Simulation summary

compound & space group & case & method & remark & result & experiment \\
\hline
Mg2TiAl & P4/mmm & - & DFT-PBEsol & without LO-TO splitting & top zone-centre optical mode 327 1/cm & - \\
RuAg2CuO4 & #10 & - & DFT (r2SCAN) & - & ρ_calc 7.314 g/cm^3; mean distance to the closest neighbouring atom 2.018 Å; lattice constant a 5.505 Å; lattice parameter b 2.930 Å; cell parameter along the c axis 6.649 Å; interaxial angle β in the conventional cell 109.8 degrees & - \\
Sn2TaZrO6 & R3m & - & hybrid DFT (HSE06) & - & theoretical band gap 0.00 eV & - \\
Pt5CuP & #123 & +2.4% strain applied along the [100] axis & BEEF-vdW & - & cell volume per atom 15.5 Å^3/atom & - \\
LaPdAl5 & #123 & - & vdW-DF3-opt1 & - & average DOS within approximately ±0.2 eV of the Fermi level 0.416 states/eV per atom; G_Hill 52.79 GPa; Young's modulus E in the Hill approximation 130.3 GPa; c11 168.5 GPa; c12 30.57 GPa; c13 41.35 GPa & - \\
Cu2ZnSi2 & C2/m & - & DFT-PBEsol & - & cell volume per atom 14.4 Å^3/atom & - \\
Ti7Mo6 & #166 & biaxially strained by +1.5% in the (0001) plane & MACE-MPA-0 (machine-learned potential) & - & elastic strain energy 6.402 meV/atom; ⟨σ_∥⟩ (tension positive) 3.924 GPa & - \\
CaIrPb2 & #63 & biaxially strained by +2% in the (001) plane & hybrid DFT (HSE06) & - & cell volume per atom 24.5 Å^3/atom & - \\
WSi & #198 & +3% strain applied along the [111] axis & DFT-PBEsol & - & average DOS within approximately ±0.2 eV of the Fermi level 0.597 states/eV per atom; elastic strain energy 13.42 meV/atom; stress along the uniaxial loading direction (positive for tension) 10.00 GPa & - \\
AlB2-type TaB2 & - & -0.5% strain applied along the [0001] axis & WC & - & average DOS within approximately ±0.2 eV of the Fermi level 0.333 states/eV per atom; Fermi velocity averaged over the Fermi surface 8.753 10⁵ m/s & - \\
open-framework Si (Si24) & #63 & [010]–[100] shear strain: +2.25% & B3PW91 & - & theoretical minimum direct band gap 1.583 eV & unstrained Si (Cmcm): smallest direct gap = 1.51 eV (single crystal, optical absorption) \\
In & #229 & - & DFT-PBEsol & - & ρ_calc 7.414 g/cm^3; mean distance to the closest neighbouring atom 3.221 Å; lattice constant a 3.719 Å; ⟨d_NN⟩ (In site, 8-fold coordination) 3.221 Å & In (A6, I4/mmm): density = 7.31 g/cm³ (298 K) \\
Sc6Co3AsP2 & #5 & at 10 gigapascals & r2SCAN+SOC & - & average DOS within approximately ±0.4 eV of the Fermi level 0.604 states/eV per atom & - \\
Al2PSb & #122 & -1.6% strain applied along the [100] axis & hybrid DFT (HSE06) & - & theoretical band gap 1.79 eV & - \\
Mn2FeNi9 & #164 & - & DFT (LDA) & - & total magnetic moment per atom 1.18 μ_B/atom & - \\
C12H4F4At2O2 & P-1 & - & rVV10 & doubtful & hole conductivity effective mass (directional harmonic mean) 3.679 m0 & - \\
Cd3Zn3S2Te4 & Pm & - & DFT-PBEsol & - & enthalpy of formation -0.43 eV per atom & - \\
HfPtSe2Te2 & P3m1 & - & DFT (r2SCAN) & doubtful: the gap is so narrow that the bands may be crossed or inverted & theoretical minimum direct band gap 0.925 eV & - \\
Cu6MgGe & #123 & - & vdW-DF & doubtful: it includes the strain energy of another functional's geometry & enthalpy of formation 0.05 eV per atom & - \\
Pd2Se & P63/mmc & - & DFT (LDA) & doubtful: it includes the strain energy of another functional's geometry & enthalpy of formation -0.11 eV per atom & - \\
CaCdMo2O8 & #82 & - & SCAN & - & theoretical minimum direct band gap 3.118 eV & - \\
Lu3NiGa2Mg3 & #189 & - & DFT (r2SCAN) & - & theoretical band gap 0.00 eV & - \\
Fe4CoNi2 & #42 & - & DFT (r2SCAN) & - & total magnetic moment per atom 2.00 μ_B/atom & - \\
sudovikovite (PtSe2) & - & -1% strain applied along the [11-20] axis & DFT (LDA) & - & average DOS within approximately ±0.2 eV of the Fermi level 0.280 states/eV per atom; Fermi velocity averaged over the Fermi surface 4.567 10⁵ m/s; elastic strain energy 0.767 meV/atom; stress along the uniaxial loading direction (positive for tension) -1.203 GPa & - \\
Pb2SeTe & #31 & - & hybrid DFT (HSE06) & - & theoretical minimum direct band gap 0.911 eV & PbSe0.5Te0.5 (alloy, Fm-3m): band gap = 0.3 eV (300 K, optical gap) \\
CaZn5As4 & #164 & - & DFT (r2SCAN) & - & average DOS within approximately ±0.2 eV of the Fermi level 0.119 states/eV per atom & - \\
Kr & #194 & - & DFT (LDA) & - & hole conductivity effective mass (directional harmonic mean) 1.488 m0 & - \\
InScSe2 & C2/m & - & SCAN+rVV10 & - & average DOS within approximately ±0.4 eV of the Fermi level 0.075 states/eV per atom & - \\
Ta3Al & #123 & - & N12 & - & cell volume per atom 17.0 Å^3/atom & - \\
In2Ga4SeS5 & #8 & [010]–[100] shear strain: +1.8% & GW (G0W0@r2SCAN) & - & theoretical minimum direct band gap 2.275 eV & - \\
Ga2O3 & #62 & - & hybrid DFT (HSE06) & doubtful: a label or description may not fit the structure that was computed & cell volume per atom 12.3 Å^3/atom & Ga2O3 (C2/m): volume = 10.44 Å³/atom (273 K, diffraction) \\
Eu2MgZnAl6 & #21 & biaxially strained by +1.5% in the (100) plane & HISS & - & cell volume per atom 22.4 Å^3/atom & - \\